Formula; Space group; System; experimental value; Method; Remark; Result
Hf2Ni2AlAs; I-42d; -; -; PBEsol; -; formation energy per atom -0.7 eV/atom
Bi3SrBa3LiO12; R-3m, rhombohedral; -; -; r2SCAN; -; computed E_gap 0.9 eV
MnYSiN; P4/nmm, tetragonal; (100)-oriented surface, d_slab = 3.6 Å; -; PBEsol; -; work function Φ 3.8 eV
RhMgSr2O6; I4/m, tetragonal; -; -; vdW-DF2; "not the ground state; doubtful: a missing or small moment may come from starting with too little spin, or none"; max. atomic spin moment m_s 0.000 μB
CaAuAs; P31m; S substituting for As (next to 3 Au and 6 Ca), 1 in 9; -; SOGGA; -; substitutional energy -0.4 eV
PdNa2H4; I4/mmm, tetragonal; neutral Pd vacancy (VPd), relative to the pure elements, supercell of 28 atoms; -; PBEsol; -; formation energy E_f 2.0 eV
ZrY2Mg6; P6/mmm, hexagonal; (11-20)-oriented surface, d_slab = 8.9 Å; -; HSE06; doubtful: it includes the strain energy of another functional's geometry; surface energy 1.0 J/m^2
InPtZr6; Pm-3, cubic; -; -; HSE06; -; near-Fermi-level density of states (DOS, window half-width ≈ 0.4 eV) 0.747 states/eV per atom
Pd2AuTe6; P-31m; neutral Pd-on-Te antisite, 27-atom cell, from the pure elements; -; LDA; doubtful: it includes the strain energy of another functional's geometry; formation energy E_f 1.0 eV
Al2Zn2MgCa; P-3m1, trigonal; Hg at the Zn position (HgZn), on 1 of 12 sublattice sites; -; PBEsol; -; near-Fermi-level density of states (DOS, window half-width ≈ 0.4 eV) 0.394 states/eV per atom
PtTiS4; P-3m1, trigonal; neutral Ti on the Pt site (TiPt), relative to the pure elements, supercell of 24 atoms; -; rev-vdW-DF2; -; formation energy E_f -2.4 eV
Sn9La2Mg; P4/mmm, tetragonal; As at the Sn position (AsSn) (site 3 of 4), on 1 of 18 sublattice sites; -; PBEsol; -; near-Fermi-level density of states (DOS, window half-width ≈ 0.4 eV) 0.526 states/eV per atom
LiNaTe; Pnma, orthorhombic; (010)-oriented surface, d_slab = 4.6 Å; -; rSCAN; -; EA 2.1 eV
In4Ga3N7; R3m; neutral Cu interstitial, 42-atom cell; -; r2SCAN; -; displacement d_max of the most displaced host atom 0.630 angstrom
Mg2SeI2; -; neutral Mg vacancy in a sheet, 35-atom cell, from the pure elements; -; PBEsol; -; formation energy E_f 4.6 eV
MoWS2Se2; Pmm2, orthorhombic; I at the S position (IS) (next to 1 Mo and 2 W), on 1 of 8 sublattice sites; MoWS2Se2 (alloy, P63/mmc): optical gap 1.74 eV (nanostructure, UV-Vis absorbance); rVV10; -; "computed largest spacing between adjacent energy levels near the Fermi level 0.440 eV; computed HOMO-LUMO gap 0.000 eV"
BaPbSrBN3; I4/mmm, tetragonal; -; -; r2SCAN; -; "strong optical absorption onset E_onset at 10 μm⁻¹ 1.773 eV; optical reflectance for 589 nm light 32.82 %; index of refraction n for 589 nm light 3.055; 589 nm extinction coefficient 1.321; index of refraction n for 193 nm light 1.745; 193 nm extinction coefficient 1.051"
Sn2PbSrO6; I-42m, tetragonal; -; -; r2SCAN; -; formation energy per atom -2.1 eV/atom
Mo4NbTi; Cmmm, orthorhombic; -; -; r2SCAN; -; formation energy per atom -0.1 eV/atom
Al2In4N3AsP2; R3, rhombohedral; -; -; PET-OMat-S (machine-learned potential); -; atomic volume 19 Å^3/atom
Al5Ga2InP8; Pm, monoclinic; Zn at the Al position (ZnAl) (site 3 of 5), on 1 of 10 sublattice sites; -; WC; -; "computed largest spacing between adjacent energy levels near the Fermi level 1.336 eV; computed HOMO-LUMO gap 0.000 eV"
RhIr3La2Si4; P-4m2, tetragonal; neutral Ir on the Rh site (IrRh), cell size N_atoms = 40; -; SCAN+rVV10; -; near-Fermi-level density of states (DOS, window half-width ≈ 0.4 eV) 0.353 states/eV per atom
HfAg3NaS4; P-43m, cubic; neutral Na vacancy (VNa), relative to the pure elements, supercell of 36 atoms; -; HSE06; doubtful: it includes the strain energy of another functional's geometry; formation energy E_f 3.3 eV
HgSn2Pb2S5; Cm, monoclinic; (010)-oriented surface, d_slab = 6.2 Å; -; r2SCAN; -; EA 4.0 eV